DFT (PBE) predicts that ordered AgGa0.5Al0.5O2 [P-6m2, no. 187] (+1.6% isotropic strain within the (10-10) plane) has a cell volume per atom of 12.2 Å³ per atom.
MACE-MPA-0 (machine-learned potential) predicts that MgMnSn2H6 [Amm2] has a cell volume per atom of 13.6 Å³ per atom.
PET-OMAD-S (machine-learned potential) predicts that WMo2Si6 [C222] has a cell volume per atom of 13.2 Å³ per atom.
PET-MAD-S 1.6 (machine-learned potential) gives NSiTi [I-4m2, no. 119] a cell volume per atom of 11.2 Å³ per atom.
PET-OMat-S (machine-learned potential) gives Cs2AgYCl6 (cesium silver yttrium chloride) [Fm-3m, no. 225] a cell volume per atom of 31.9 Å³ per atom.
r2SCAN+D3(BJ) gives ordered Ba0.5Ca0.5ZrO3 [P4/mmm, no. 123] a cell volume per atom of 14.3 Å³ per atom.
PET-MAD-S 1.6 (machine-learned potential) predicts that fluorite calcium difluoride (+0.5% isotropic strain within the (111) plane) has a cell volume per atom of 13.5 Å³ per atom. Measurements on unstrained CaF2 (Fm-3m) find a volume of 13.58 Å³/atom (diffraction).
PET-MAD-S 1.6 (machine-learned potential) predicts that ordered Ga1.5Al0.5NAs [P3m1, no. 156] has a cell volume per atom of 16.4 Å³ per atom.
PET-OMat-S (machine-learned potential) predicts that TaNbW2 [C2/m] (C2/m order with 44% unlike pairs) has a cell volume per atom of 17.1 Å³ per atom.
r2SCAN meta-GGA gives wurtzite aluminum monophosphide a cell volume per atom of 20.6 Å³ per atom.
GFN1-xTB (tight binding) predicts that HfTi3O8 [Cm] (at 20 GPa) (remark: doubtful) has a cell volume per atom of 9.9 Å³ per atom.
SevenNet-0 (machine-learned potential) predicts that O9STe2 [Cmmm, no. 65] (pressure: 4 GPa) has a cell volume per atom of 13.0 Å³ per atom.